DFT results

formula, space group, case, method, remark, result, expt.
MgCo2AsP, "Fmm2, No. 42", I4mm ordering, DFT (PBEsol), -, volume 13.5 Å³/atom, -
Ni2Ge, P63/mmc, -1.6% uniaxial strain along [11-20], v2-sregTM, -, density of states within about 0.2 eV of the Fermi level 0.604 states/eV per atom, -
B2 MnPd, "Pm-3m, No. 221", ε_biax = -1% in the (111) plane, DFT (r2SCAN), not the ground state, volume 14.9 Å³/atom, unstrained MnPd (Pm-3m): volume = 15.63 Å³/atom (diffraction)
CuGaO2, "Pna21, No. 33", ε_biax = -0.8% in the (010) plane, hybrid DFT (HSE06), -, "calculated smallest direct gap 1.034 eV; energy relative to the unstrained cell 0.465 meV/atom; mean in-plane stress, positive in tension -0.710 GPa", "CuGaO2 (Pna21): optical gap = 1.47 eV (at an unstated temperature, by diffuse reflectance, on a powder)"
C10H10O2S2, "C2/c, No. 15", ε_biax = -1.5% in the (010) plane, HSE06+D3, -, longest distance from O to its first shell of neighbours 1.420 Å; strain normal to the (010) plane 1.961 %, -
Mg3Sn2ZnO6, "P4mm, No. 99", -, DD-r2SCANH, -, calculated band gap 3.21 eV, -
Mg2Hg2SSe3, "P3m1, No. 156", -, DFT (r2SCAN), -, elastic constant C13 36.32 GPa; elastic constant C33 84.07 GPa; elastic constant C44 12.95 GPa; Poisson's ratio (Hill average) 0.364; longitudinal speed of sound in a polycrystal 3.619 km/s; transverse speed of sound in a polycrystal 1.671 km/s, -
HfZrSbP, "P-6m2, No. 187", -, HISS, -, volume 20.6 Å³/atom, -
Zr5Zn4Al, "P4/mmm, No. 123", -, hybrid DFT (HSE06), doubtful: it relaxed to a cell whose proportions differ from the given one's by over 8%, density of states within about 0.2 eV of the Fermi level 0.387 states/eV per atom; shear modulus (Hill average) 44.23 GPa; Young's modulus (Hill average) 117.1 GPa; elastic constant C11 138.8 GPa; elastic constant C12 91.70 GPa; elastic constant C13 100.9 GPa, -
CoCu, Pm-3m, -, DFT (PBEsol), -, density of states within about 0.2 eV of the Fermi level 0.834 states/eV per atom; mean Fermi velocity 3.231 10⁵ m/s; spin polarisation near the Fermi level -69.61 %; elastic constant C11 196.1 GPa; elastic constant C12 200.7 GPa; elastic constant C44 171.2 GPa, -
Cs2NaYbCl6, Fm-3m, -2.4% biaxial strain in the (001) plane, DFT (r2SCAN), 4f levels left out, calculated smallest direct gap 5.905 eV, -
HfPd6Ag, "Amm2, No. 38", -, PET-OMat-S (machine-learned potential), -, bulk modulus 150 GPa, -
Ge4Sn2S3Te3, "P3m1, No. 156", -, GW (G0W0 from HSE06), -, calculated band gap 0.19 eV, -
Zr3TiS8, "P-43m, No. 215", -, HSE12, -, calculated smallest direct gap 1.825 eV, -
ZrWCrC, P-6m2, -, PET-OMat-S (machine-learned potential), without LO-TO splitting, highest zone-center phonon frequency 607 cm-1, -
Ti4O5, "I4/m, No. 87", ε_biax = -2% in the (001) plane, hybrid DFT (HSE06), -, "energy relative to the unstrained cell 13.28 meV/atom; mean in-plane stress, positive in tension -11.47 GPa", -